DFT results

DFT-PBEsol run on TiNiGe (Pnma), pressure: 9 GPa finished: average volume per atom = 12.9 Å³/atom
DFT-PBEsol run on Pt₄Au₃Ag₂Sn₃ (P3̄m1), pressure: 3 GPa finished: average volume per atom = 17.1 Å³/atom
DFT-PBE run on GaAl₂ (P3̄m1), uniaxial strain ε = +3% along [0001] finished: frequency of the lowest Γ-point optical mode (negative values denote imaginary frequencies) = 54.91 1/cm
DFT-r2SCAN run on MgZnSn₄O₁₀ (Amm2) finished: effective mass of electrons = 0.27 m_e
mBJ run on KNaZn₂F₆ (Fm3̄m), pressure: 12 GPa finished: theoretical energy gap = 6.79 eV
Buckingham (force field) run on TiO2-II (Pbcn), +2% uniaxial strain along [010] finished: average volume per atom = 10.1 Å³/atom; vs lab value: unstrained TiO2 (P42/mnm): volume = 10.39 Å³/atom (diffraction)
PBE0@PBE run on Si (C2/m), uniaxial strain ε = +3.6% along [100] finished: theoretical energy gap = 1.49 eV; vs lab value: unstrained Si (α): band gap = 1.1 eV
GLLB-SC run on Sn2AsF (Pmn21) (remark: doubtful) finished: direction-averaged hole mass mh (harmonic mean) = 0.509 m_e
MACE-MPA-0 (machine-learned potential) run on rocksalt LaN (Fm3̄m) finished: compression modulus = 124 GPa; vs lab value: bulk modulus = 135 GPa (rocksalt (B1), powder, 300 K, high-pressure XRD)
DFT-PBEsol run on Co₃S₄ (Fd3̄m) finished: density of states within about 0.4 eV of the Fermi energy = 0.610 states/eV per atom
PET-OMat-S+D3(BJ) (machine-learned potential) run on SrCaAsI (Pmm2), (001) biaxial strain, ε∥ = +1%, ε⊥ = 0 finished: ΔE vs. the undeformed cell = 1.269 meV per atom, average in-plane stress (σxx + σyy)/2 (tensile > 0) = 0.458 GPa
PET-OMAD-S (machine-learned potential) run on LiLaAg₂ (P4/mmm) finished: compression modulus = 43 GPa
DFT-PBE run on fct CoPt, (100)-layered antiferromagnetic order finished: density of states within about 0.4 eV of the Fermi energy = 1.556 states/eV per atom, maximum atom-resolved spin moment = 1.766 Bohr magnetons, Drude plasma energy ħω_p averaged over directions = 4.627 eV, orientation-averaged ρλ product = 6.807 10⁻¹⁶ Ω m², relative energy (reference: run with ferromagnetic initial moments) = 108.1 meV per Co atom; vs lab value: CoPt (P4/mmm): ordered moment = 1.7 μB (for Co, on a powder)
DFT (LDA) run on LiNbO3-type ZnGeO₃, ε_biax = -2% in the (101̄0) plane finished: effective mass of electrons = 0.25 m_e
PBE+U run on RbMnO2 (P1) finished: theoretical k-mesh bandgap (can be wider than the actual bandgap, values under 0.1 eV given as 0) = 2.49 eV
DFT-PBE run on wurtzite ZnS (P63mc) finished: εs = 9.2; vs lab value: ZnS (phase not stated): static permittivity = 8.4
DFT-PBE run on SnSi₂Ge₃ (I4̄m2) finished: elastic stiffness coefficient c33 = 109.0 GPa, elastic stiffness coefficient c44 = 54.03 GPa, Poisson's ratio (Voigt–Reuss–Hill average) = 0.205, empirically predicted hardness HV = 6.894 GPa, polycrystalline P-wave velocity = 5.268 km s⁻¹, polycrystalline transverse sound velocity = 3.209 km s⁻¹
LAK run on SrCrSi2 (I4/mmm), at 4 GPa finished: density of states within about 0.2 eV of the Fermi energy = 0.453 states/eV per atom
DFT-PBE run on InAl₂P₃ (Pmm2), ε_biax = -1.2% in the (010) plane finished: frequency of the lowest Γ-point optical mode (negative values denote imaginary frequencies) = 55.64 1/cm, direction-averaged optical dielectric constant = 8.936, isotropically averaged refractive index n(λ → ∞) = 2.989
DFT-PBEsol run on Si₃Ge₂Sn (Imm2), uniaxial strain ε = -2.4% along [100] finished: ΔE vs. the undeformed cell = 5.538 meV per atom, uniaxial stress (tension positive) = -3.180 GPa
DFT-r2SCAN run on NbSe₂, two-dimensional (2D) nanosheet, +3% uniaxial strain along the shortest lattice vector finished: WF = 5.05 eV
PET-OMAD-S (machine-learned potential) run on InAl₂BSb₄ (P3m1) finished: elastic stiffness coefficient c44 = 15.57 GPa
PET-OMat-S (machine-learned potential) run on AcN (P6₃mc), ε_biax = +1.5% in the (0001) plane finished: frequency of the lowest Γ-point optical mode (negative values denote imaginary frequencies) = 64.82 1/cm
DFT-PBE run on ordered GaP₀.₄As₀.₆ (I4̄m2), uniaxial strain ε = +1% along [100] finished: average volume per atom = 22.7 Å³/atom